Calculated properties

C12H4Br4O2 in P21/c was studied in r²SCAN+rVV10, where its V/N equals 14.2 A^3/atom. As measured, it has a volume of 14.55 Å³/atom (100 K, diffraction). Cu<sub>2</sub>AgNaCl<sub>4</sub> in #121 was studied in DFT (r2SCAN), where its V/N equals 23.1 A^3/atom. Within DFT (r2SCAN), TlPdTb in #189 is found to have a V/N of 22.1 A^3/atom. Experiment gives it a volume of 21.80 Å³/atom (diffraction). Within r²SCAN+rVV10, Fr<sub>3</sub>IF<sub>2</sub> in #71 is found to have a V/N of 38.9 A^3/atom. Cu<sub>7</sub>AgF<sub>12</sub> in #148 was studied in r²SCAN+U, where its V/N equals 11.7 A^3/atom. AlNiMg<sub>14</sub>O<sub>16</sub> in #123 was studied in r²SCAN+U, where its V/N equals 9.3 A^3/atom. Within r²SCAN+rVV10, SnZnRb<sub>2</sub>Br<sub>6</sub> in #148 is found to have a V/N of 32.3 A^3/atom. Within DFT (r2SCAN), La3Zr7Ir4 in C2/m is found to have a V/N of 23.4 A^3/atom. Fe<sub>2</sub>Y<sub>6</sub>Sb in #71 was studied in DFT (r2SCAN), where its V/N equals 26.5 A^3/atom. Within r²SCAN+rVV10, PdAgBr<sub>3</sub> in #2 is found to have a V/N of 26.3 A^3/atom. Within r²SCAN+rVV10, La<sub>6</sub>Sb<sub>2</sub>PTe<sub>3</sub> in #12 is found to have a V/N of 33.1 A^3/atom. Within r²SCAN+U, MoAcO<sub>4</sub> in #88 is found to have a V/N of 15.4 A^3/atom. Zn<sub>4</sub>CsSb<sub>3</sub>O<sub>12</sub> in #146 was studied in DFT (r2SCAN), where its V/N equals 12.8 A^3/atom. C<sub>7</sub>H<sub>6</sub>FNO in #14 was studied in r²SCAN+rVV10, where its V/N equals 9.6 A^3/atom. Within DFT (r2SCAN), Ba2Ni4InSn in P-3m1 is found to have a V/N of 23.3 A^3/atom. PrCo2Ge2 in I4/mmm was studied in DFT (r2SCAN), where its V/N equals 16.9 A^3/atom.